SnMnS$_{3}$ (#11), magnetic moments reversed on every other (010) plane; r2SCAN-L; net moment: 0.00 μB per atom
FeCr$_{3}$ (#63); MVS (remark: doubtful); net moment: 0.35 μB per atom
USSe (#62), ε_[100] = +1.5%, uniaxial; HSE06; net moment: 0.67 μB per atom [experimental value: unstrained USSe (Pnma): saturation moment per atom 0.3633 μB (2 K, SQUID magnetometry)]
V$_{2}$CrCN$_{2}$ (#69); rev-vdW-DF2; net moment: 0.00 μB per atom